Calculated properties

Q: What does r2SCAN give for MgAlH5 (space group P21/c)?
A: The formation energy is -0.1 eV/atom.

Task: estimate the r2SCAN result for Ta<sub>2</sub>Ru<sub>3</sub> (space group P-1, #2).
Answer: formation energy -0.3 eV/atom

Task: estimate the r2SCAN result for Mg<sub>3</sub>Ru<sub>2</sub> (space group P4<sub>1</sub>32, #213).
Answer: formation energy -0.1 eV/atom

Task: estimate the r2SCAN result for Y2MgO4 (space group P21/m).
Answer: formation energy -3.5 eV/atom

Task: estimate the r2SCAN result for Ti<sub>2</sub>MnN (space group P6<sub>3</sub>/mmc, #194).
Answer: formation energy -1.0 eV/atom

Task: estimate the r2SCANh result for lanthanum niobate (space group P2<sub>1</sub>/c, #14).
Answer: formation energy -3.4 eV/atom

Q: What does r2SCAN+U give for MnAuF3 (space group P21/c)?
A: The formation energy is -2.2 eV/atom.

Task: estimate the r2SCAN result for V<sub>3</sub>Fe<sub>5</sub>Zn<sub>2</sub> (space group Pmma, #51).
Answer: formation energy -0.1 eV/atom

Task: estimate the r2SCAN result for W3Co2Al (space group P21/m).
Answer: formation energy -0.1 eV/atom

Task: estimate the r2SCAN result for Cu<sub>5</sub>NbO<sub>4</sub> (space group P4/n, #85).
Answer: formation energy -0.9 eV/atom

Task: estimate the r2SCAN result for ZrNbAl (space group P2/m, #10).
Answer: formation energy -0.3 eV/atom

Q: What does r2SCAN give for LaFeN2 (space group P3121)?
A: The formation energy is -1.0 eV/atom.

Q: What does r2SCAN+rVV10 give for SrAgBi (space group Pnma, #62)?
A: The formation energy is -0.7 eV/atom.

Q: What does r2SCAN give for AgZrNSe (space group Pmmn, #59)?
A: The formation energy is -1.2 eV/atom.

Q: What does r2SCAN give for BaHfWO<sub>6</sub> (space group P-1, #2)?
A: The formation energy is -3.1 eV/atom.

Task: estimate the r2SCAN+rVV10 result for Ca<sub>38</sub>Mn<sub>7</sub>Bi<sub>15</sub>N<sub>15</sub> (space group P4/mmm, #123).
Answer: formation energy -1.1 eV/atom

Task: estimate the SCAN result for perovskite CaTcO<sub>3</sub>.
Answer: formation energy -2.5 eV/atom

Task: estimate the r2SCAN+rVV10 result for Sc<sub>2</sub>Sn<sub>3</sub>N<sub>4</sub> (space group R-3m, #166).
Answer: formation energy -0.8 eV/atom

Task: estimate the r2SCAN result for Ba(O<sub>2</sub>)<sub>3</sub> (space group C2/c, #15).
Answer: formation energy -0.8 eV/atom

Q: What does r2SCAN+rVV10 give for BaSn<sub>2</sub>As<sub>2</sub> (space group P4<sub>2</sub>mc, #105)?
A: The formation energy is -0.6 eV/atom.

Task: estimate the HSE06 result for Ga<sub>3</sub>As<sub>2</sub>P (space group Imm2, #44).
Answer: formation energy -0.5 eV/atom

Task: estimate the revTPSS result for Fe<sub>2</sub>IrBe (space group Imma, #74).
Answer: formation energy -0.1 eV/atom

Task: estimate the r2SCAN+rVV10 result for InAlO3 (space group C2/m).
Answer: formation energy -2.6 eV/atom

Q: What does r2SCAN+rVV10 give for germanium disulfide (space group Cc, #9)?
A: The formation energy is -0.2 eV/atom.
In experiments on GeS2 (P21/c), the formation enthalpy is -125 kJ/mol (at 298 K, by fluorine bomb calorimetry).

Task: estimate the r2SCAN+U result for La<sub>4</sub>Ti<sub>2</sub>O<sub>9</sub> (space group P2/c, #13).
Answer: formation energy -3.6 eV/atom

Q: What does r2SCAN+rVV10 give for MgNiGe<sub>3</sub>As<sub>4</sub> (space group P2<sub>1</sub>, #4)?
A: The formation energy is -0.2 eV/atom.

Q: What does r2SCAN give for Ta<sub>4</sub>N<sub>5</sub> (space group I4/m, #87)?
A: The formation energy is -1.3 eV/atom.

Task: estimate the r2SCAN result for Ta2Zn4N (space group P3m1).
Answer: formation energy -0.4 eV/atom

Task: estimate the r2SCAN result for SrTiTeO5 (space group P-1).
Answer: formation energy -2.5 eV/atom

Q: What does r2SCAN give for Ca<sub>5</sub>NiPd<sub>2</sub>N<sub>2</sub> (space group P4/mmm, #123)?
A: The formation energy is -0.7 eV/atom.

Q: What does r2SCAN give for FeInTh<sub>2</sub>PO<sub>5</sub> (space group P4/nmm, #129)?
A: The formation energy is -2.8 eV/atom.

Q: What does r2SCAN+rVV10 give for In2AlAsP2 (space group Cmc21)?
A: The formation energy is -0.4 eV/atom.